Q: What does SevenNet-0 (machine-learned potential) give for MnRh2Ti [Fm-3m] (remark: without LO-TO splitting)?
A: The highest phonon wavenumber at q = 0 (without LO–TO splitting) is 173 cm-1.

Task: estimate the HSE06 result for LiLu2RuO6 [P21/c] (remark: without LO-TO splitting).
Answer: highest phonon wavenumber at q = 0 (without LO–TO splitting) 715 cm-1

Q: What does r2SCAN give for Li2BiSbTe4 [P2/m] (remark: without LO-TO splitting)?
A: The highest phonon wavenumber at q = 0 (without LO–TO splitting) is 198 cm-1.

Q: What does SevenNet-0 (machine-learned potential) give for vanadium dioxide(R) (+1.5% (110) biaxial strain, out-of-plane dimension fixed) (remark: without LO-TO splitting)?
A: The highest phonon wavenumber at q = 0 (without LO–TO splitting) is 557 cm-1.
Experimentally, unstrained VO2 (low-temperature phase, P21/c) has a highest zone-centre phonon of 710 cm⁻¹ (infrared-active, E perpendicular to a_m, infrared spectroscopy).

Task: estimate the PBEsol result for GaInNAs [Pmn21] (biaxially strained by -1% in the (001) plane) (remark: without LO-TO splitting).
Answer: highest phonon wavenumber at q = 0 (without LO–TO splitting) 568 cm-1

Task: estimate the PBEsol result for CaZnPb [P63mc] (at a pressure of 0.5 GPa) (remark: without LO-TO splitting).
Answer: highest phonon wavenumber at q = 0 (without LO–TO splitting) 210 cm-1

Q: What does BEEF-vdW give for MoPt2 [Immm] (-1.5% [100] uniaxial strain) (remark: without LO-TO splitting)?
A: The highest phonon wavenumber at q = 0 (without LO–TO splitting) is 174 cm-1.

Q: What does HSE06 give for CaAg2GeS4 [I222] (+1.5% [100] uniaxial strain, lateral dimensions fixed) (remark: without LO-TO splitting)?
A: The highest phonon wavenumber at q = 0 (without LO–TO splitting) is 389 cm-1.

Task: estimate the PBEsol result for gallium antimonide [P42/mnm] (remark: without LO-TO splitting).
Answer: highest phonon wavenumber at q = 0 (without LO–TO splitting) 231 cm-1
Experiment gives GaSb (zinc blende, F-43m) a highest zone-centre phonon of 225.6 cm⁻¹ (Raman scattering).

Task: estimate the r2SCAN result for ordered W0.5Mo0.5Rh [P4/mmm] (remark: without LO-TO splitting).
Answer: highest phonon wavenumber at q = 0 (without LO–TO splitting) 220 cm-1

Q: What does LDA give for α′-Ag3In [Pm-3m] (remark: without LO-TO splitting)?
A: The highest phonon wavenumber at q = 0 (without LO–TO splitting) is 166 cm-1.

Q: What does PBEsol give for MgZnGeS4 [I-4] (on the lattice of CdZnGeS4) (remark: without LO-TO splitting)?
A: The highest phonon wavenumber at q = 0 (without LO–TO splitting) is 378 cm-1.